Q: What does HSE06@PBE give for SiO$_{2}$ [I4/mmm] ((001) in-plane biaxial strain of +1%)?
A: The computed direct band gap is 7.144 eV.
In the lab, unstrained SiO2 (P42/mnm) shows an optical gap of 8.75 eV (single crystal, 290 K, optical absorption threshold).

Q: What does SevenNet-l3i5 (machine-learned potential) give for LiAgCl$_{2}$ [R$\bar{3}$m] (+0.8% uniaxial strain parallel to [1$\bar{1}$00])?
A: The lowest ω$_{opt}$(Γ) (< 0 if imaginary) is 63.93 cm^-1.